Simulation summary

cubic Cu2LiSi (Fm-3m, #225), at 15 GPa by DFT-PBEsol -> cell volume per atom 10.4 Å3/atom [measured: Cu2LiSi (Fm-3m) at ambient pressure: volume = 12.04 Å³/atom (diffraction)]